First-principles data

With GGA-PBEsol, we obtain for orthorhombic RbLaHf₂O₆ (Amm2, no. 38) a hole eff. mass (directional harmonic avg.) of 1.341 m_e. With GGA-PBEsol, we obtain for monoclinic ScTlSeS (P2/m, no. 10) (m/n superlattice, m = 1, n = 1) a hole eff. mass (directional harmonic avg.) of 0.233 m_e. With GGA-PBE, we obtain for tetragonal ordered MgS₀.₂₅Se₀.₂₅Te₀.₅ (P4mm, no. 99) (remark: doubtful) a hole eff. mass (directional harmonic avg.) of 0.607 m_e. Calculations on rhombohedral B₂PSb (R3m, no. 160) with GGA-PBEsol (remark: doubtful: the gap is so narrow that the bands may be inverted) yield a hole eff. mass (directional harmonic avg.) of 0.253 m_e. With LDA+U, we obtain for 2H-CuScO₂ (remark: doubtful) a hole eff. mass (directional harmonic avg.) of 3.908 m_e. With GGA-PBE, we obtain for rhombohedral BaCaNCl (R3m, no. 160) (remark: doubtful) a hole eff. mass (directional harmonic avg.) of 4.891 m_e. With GGA-PBEsol, we obtain for tetragonal ordered ZrGe₀.₅Si₀.₅O₄ (I-4, no. 82) a hole eff. mass (directional harmonic avg.) of 1.507 m_e. Calculations on monoclinic ordered In₀.₂₅Ga₀.₂₅Al₀.₅P (Pm, no. 6) (m/n superlattice, m = 2, n = 2) with DFT-LDA yield a hole eff. mass (directional harmonic avg.) of 0.341 m_e. In the lab, WSe2 (monolayer, P63/mmc) shows a hole mass of 0.45 m_e (monolayer, temperature dependence of Shubnikov-de Haas oscillation amplitude). Calculations on 2H-WSe2 (P63/mmc) with rev-vdW-DF2 yield a hole eff. mass (directional harmonic avg.) of 0.872 m_e. With GGA-PBEsol, we obtain for trigonal ordered Cd₀.₅Mg₀.₂₅Zn₀.₂₅S₀.₅Se₀.₅ (P3m1, no. 156) (m/n superlattice, m = 1, n = 1) a hole eff. mass (directional harmonic avg.) of 0.342 m_e.